Simulation summary

Measurements on SnO2 (P42/mnm) find a volume of 11.92 Å³/atom (diffraction). Within RPBE+D3, orthorhombic SnO₂ (C222₁, No. 20) is found to have an average volume per atom of 22 Å³ per atom.
Ti3Ta3Ru4Cu2 (P-3m1) was studied in PBE, where its average volume per atom equals 15 Å³ per atom.
Measurements on AgTe3 (R3m) find a volume of 28.44 Å³/atom (diffraction). Within PBEsol, cubic AgTe₃ (Im3̄m, No. 229) is found to have an average volume per atom of 27 Å³ per atom.
Within PBE, rhombohedral Na₃SbSeS₃ (R3m, No. 160) (biaxial ε∥ = -0.75%, (0001) plane) is found to have an average volume per atom of 25 Å³ per atom.